First-principles data

Formula & Symmetry & System & Functional & Remark & Result & observed \\
\hline
monoclinic Mg6BiAs3 & Cm & - & DFT-LDA & - & volume 22 Å^3/atom & - \\
GaAl2PSb2 & Cm & - & BLYP+D3 & - & calculated direct band gap 0.791 eV & - \\
2H-tin(IV) sulfide & P-3m1 & (0001) biaxial strain, ε = -3% & r2SCAN+D3(BJ) & - & hole effective mass (harmonic mean over directions) 0.555 m_0; E(ε) − E(0) 23.15 meV atom⁻¹; mean in-plane stress σ∥ (positive = tensile) -5.655 GPa & - \\
cubic NiAg2Al & F-43m & at the lattice parameters of NiCu2Al & DFT (PBE) & - & magnetic moment per atom 0.0 μB per atom & - \\
trigonal TaNbC & P3m1 & at the lattice parameters of TaNbN & DFT (PBEsol) & - & in-plane ρ0 × λ (⊥ c) 21.80 10⁻¹⁶ Ω m²; ρ × λ parallel to the c axis 21.50 10⁻¹⁶ Ω m² & - \\
cubic CaAuSb & F-43m & - & DFT (PBEsol) & - & mean density of states in a window of roughly ±0.2 eV centred on EF 0.082 states/eV per atom; G_Hill 31.53 GPa; Young's modulus (Voigt–Reuss–Hill average) 81.55 GPa; C11 104.4 GPa; C12 46.40 GPa; C44 33.34 GPa & - \\
β-LiAl & Fd-3m & -1% biaxial strain in the (001) plane & DFT (PBEsol) & - & calculated electronic band gap 0.0 eV & unstrained LiAl (NaTl type, Fd-3m): band gap 0 eV (metallic, no gap) \\
rhombohedral ordered Sc0.5In0.25Al0.25N & R-3m & - & DFT (PBEsol) & - & bulk modulus B 213 GPa & - \\
vacancy-ordered double perovskite cesium titanium(IV) chloride & - & (001) biaxial strain, ε = +1.6% & DFT (r2SCAN) & - & E(ε) − E(0) 0.450 meV atom⁻¹; mean in-plane stress σ∥ (positive = tensile) 0.282 GPa & - \\
tetragonal Ti2NbCN2 & I4/mmm & - & DFT (r2SCAN) & - & volume 10 Å^3/atom & - \\
MoWC2 & P-6m2 & - & DFT (PBEsol) & - & density 12.34 g/cm³; average distance from each atom to its closest neighbor 2.184 angstrom; cell length a 2.895 angstrom; c-axis length 11.27 angstrom; mean bond length between the Mo site and its 6 nearest neighbours 2.183 angstrom & - \\
wurtzite zinc(II) oxide & - & - & DFT (PBEsol) & - & volume 12 Å^3/atom & volume 11.90 Å³/atom (293 K, diffraction) \\
cubic ordered K0.25Li0.75I & Pm-3m & - & DFT (PBEsol) & - & ΔHf -1.3 eV atom⁻¹ & - \\
tetragonal ordered Mg0.5Hg0.5S & P-4m2 & - & PET-MAD-S 1.6 (machine-learned potential) & doubtful & average lattice thermal conductivity at 300 K 2.569 W m-1 K-1; phonon thermal conductivity perpendicular to the c-axis at 300 K 3.221 W m-1 K-1; phonon thermal conductivity along the c-axis at 300 K 1.266 W m-1 K-1; average lattice thermal conductivity of the isotopically pure crystal at 300 K 2.617 W m-1 K-1 & - \\
HfZr3C4 & P4/mmm & - & BLYP & - & mean density of states in a window of roughly ±0.2 eV centred on EF 0.144 states/eV per atom & - \\
antifluorite rubidium sulphide & - & (001) biaxial strain, ε = -0.8% & DFT (PBE) & doubtful & hole effective mass (harmonic mean over directions) 3.503 m_0 & - \\